Calculated properties

| Formula | Symmetry | measured | Method | Volume [Å³/atom] |
|---|---|---|---|---|
| Sr5Mn5O13 | P4/m | volume 12.29 Å³/atom (293 K, diffraction) | r2SCAN+U | 12 |
| H$_{2}$BrClO$_{5}$ | Cm, No. 8 | - | r2SCAN+D4 | 14 |
| CrIn$_{3}$Te$_{5}$ | P3m1, No. 156 | - | r2SCAN+rVV10 | 33 |
| CuTlO$_{2}$ | Cmcm, No. 63 | - | r2SCAN+rVV10 | 16 |